Calculated properties

With SevenNet-0 (machine-learned potential), we obtain for TaMoRu3Co3 [P-4m2] (remark: without LO-TO splitting) a maximum zone-center phonon frequency (no LO-TO splitting) of 191 cm⁻¹. With SCAN, we obtain for Cu6Ge [R-3m] an average DOS within approximately ±0.2 eV of the Fermi level of 0.277 states/eV per atom. With SevenNet-l3i5 (machine-learned potential), we obtain for Ca3MgAl16 [Pm] a cell volume per atom of 20.5 A^3/atom. Calculations on Mn5Si2 [C2/m] with DFT (PBEsol) yield an average DOS within approximately ±0.4 eV of the Fermi level of 0.901 states/eV per atom, a spin polarization near the Fermi level of 40.40 % and a max. atomic spin moment m_s of 1.162 μ_B. With MACE-MPA-0 (machine-learned potential), we obtain for InSe [P41212] a cell volume per atom of 37.7 A^3/atom. With DFT (LDA), we obtain for RuCoPbO6 [P312] (remark: doubtful: it includes the strain energy of another functional's geometry) a formation energy per atom of -1.42 eV per atom. Calculations on BiSbSe2Te [P3m1] with HSE12 yield a computed direct gap E_g,dir of 0.961 eV. As measured, BiSbSe2Te (alloy, R-3m) has a band gap of 0.16 eV (300 K, onset of infrared transmittance). With rev-vdW-DF2, we obtain for Sn2Pt3S5Se5 [P3m1] an average DOS within approximately ±0.4 eV of the Fermi level of 0.191 states/eV per atom.